Computed values

reedmergnerite (NaSi₃BO₈) by HSE06 => theoretical bandgap 7.27 eV
La2RhIn (P4/mmm) by r²SCAN+rVV10 => theoretical bandgap 0.00 eV
NaCsSe (P4/nmm), start: r²SCAN by GW (G0W0 from r²SCAN) => theoretical bandgap 4.03 eV
Rh₃CaB₂ (P6/mmm) by r2SCAN => theoretical bandgap 0.00 eV
Zr₂Se₃S₃ (Pm) by HSE06 => theoretical bandgap 1.27 eV
BaHBO₂ (P2₁/c) by HSE06 => theoretical bandgap 5.99 eV
AlInSb₂ (P4̄m2) by DD-RSH-CAM with spin-orbit coupling => theoretical bandgap 1.12 eV
Cd₂SeCl₂ (P3m1) by G0W0 with spin-orbit coupling => theoretical bandgap 1.51 eV
CsH (cesium hydride) (Cmcm) by HSE06 => theoretical bandgap 3.46 eV [expt.: CsH (Fm-3m): band gap 4.4 eV (at zero pressure)]
CdPtLa (P6̄2m) by r2SCAN => theoretical bandgap 0.00 eV
layered perovskite MgK₂F₄ by DD-r²SCANH => theoretical bandgap 12.78 eV
CuSrSF (Cmme) by HSE06 => theoretical bandgap 2.68 eV [expt.: CuSrSF (P4/nmm): band gap 3.1 eV]
Pt₃Rb₂S₄ (Fmmm) by HSE06 => theoretical bandgap 2.37 eV
In4As2Se3 (P1) by HSE06 => theoretical bandgap 1.20 eV
CaGe₂Br₆ (P3̄1m) by r²SCAN+rVV10 => theoretical bandgap 2.96 eV
CdSrSiS₄ (Ama2) by r2SCAN => theoretical bandgap 3.25 eV [expt.: band gap 3.61 eV (orthorhombic layered, powder, UV-vis-NIR diffuse reflectance)]